Calculations on trigonal Al<sub>4</sub>Mg<sub>3</sub>As<sub>6</sub>S<sub>8</sub>Br<sub>2</sub> (space group No. 164) with r2SCAN+rVV10 yield a net spin moment of 0.0 Bohr magnetons per atom. With DFT-r2SCAN, we obtain for tetragonal Zr<sub>2</sub>Ba<sub>3</sub>Se<sub>2</sub>S<sub>5</sub> (space group No. 136) a computed VBM–CBM gap of 1.0 eV. With DFT-r2SCAN, we obtain for t-barium tin tetrafluoride a V/N of 17 Å^3/atom. Calculations on the (100) surface plane of tetragonal palladium selenide (Pd<sub>4</sub>Se) (space group No. 114) with RPBE yield a RPBE-calculated carbon adsorption energy ΔE_C* of 1.40 eV. With DFT-r2SCAN, we obtain for rhombohedral BaNi<sub>7</sub>Al<sub>8</sub> intermetallic (space group No. 160) (no spin) a V/N of 15 Å^3/atom. With DD-r2SCANH with spin-orbit coupling, we obtain for hexagonal Zn<sub>3</sub>BN<sub>3</sub> (space group No. 194) a difference between the lowest direct and fundamental band gaps (E<sub>dir</sub> − E<sub>g</sub>) in DD-r2SCANH of 0.00 eV. Calculations on La16Ga8AsN23 (space group P2) with r2SCAN+rVV10 yield a crystal density of 6.87 g/cm3, a formation energy ΔE<sub>cp</sub> relative to the most competing phases of 57 meV atom⁻¹ and an E<sub>coh</sub> of 5.56 eV per atom. With DFT-r2SCAN, we obtain for Bi2WO6 (space group P2/c) a V/N of 14 Å^3/atom. Experiment gives Bi2WO6 (Pca21) a volume of 13.53 Å³/atom (296 K, diffraction). With DFT-PBEsol, we obtain for a tetragonal AlOs<sub>4</sub>TaTiSc(113) slab (space group No. 123) a surface energy per unit area of 3.1 J m⁻². With the study of doping limits (r2SCAN+rVV10, against HSE06's band edges), we obtain for trigonal thallium titanium oxide (Tl<sub>4</sub>Ti<sub>3</sub>O<sub>8</sub>) (space group No. 164) a Fermi-level limit for hole doping, measured upward from the top of the valence band of 0.80 eV and an upper limit of the Fermi level under n-type doping, measured down from the CBM of 0.63 eV. Calculations on trigonal SnGa<sub>3</sub>HgTa<sub>12</sub>C<sub>8</sub> (space group No. 156) with DFT-r2SCAN yield a bulk elastic modulus of 214 GPa. Calculations on trigonal Na<sub>3</sub>Ge<sub>3</sub>TaSi<sub>2</sub>O<sub>14</sub> (space group No. 150) with DFT-r2SCAN yield a V/N of 12 Å^3/atom. Calculations on the (210) surface plane of cubic Fe<sub>2</sub>VAl intermetallic (space group No. 225) (no spin) with DFT-r2SCAN yield a surface energy per unit area of 3.6 J m⁻². With r2SCAN, for its lowest face, we obtain for ThPaCN (space group P4/mmm) a surface energy of 1.23 J m⁻² and a WF of 2.37 eV. With DFT-r2SCAN, we obtain for triclinic NbTi<sub>3</sub>Sc<sub>4</sub>BiO<sub>16</sub> (space group No. 2) a V/N of 13 Å^3/atom. With DFT-r2SCAN, we obtain for tetragonal thorium hafnium oxide (ThHfO<sub>4</sub>) (space group No. 88) a crystal density of 9.76 g/cm3, a formation energy ΔE<sub>cp</sub> relative to the most competing phases of 75 meV atom⁻¹ and an E<sub>coh</sub> of 7.87 eV per atom.